Simulation summary

We ran DFT (LDA) on BLuS₃ in R3̄c and found that its computed bandgap energy is 1.92 eV.
We ran DFT-PBEsol on YAuGe in P63mc and found that its formation enthalpy is -0.91 eV atom⁻¹.
When CHf₂O in R3m is calculated with DFT-PBEsol, the product of resistivity and electron mean free path along the c direction is 14.07 10⁻¹⁶ Ω m².
We ran DFT-PBEsol on fluorite CdF₂ in Fm3̄m and found that its average volume per atom is 13.1 Å^3/atom. Experiment gives it a volume of 13.03 Å³/atom (diffraction).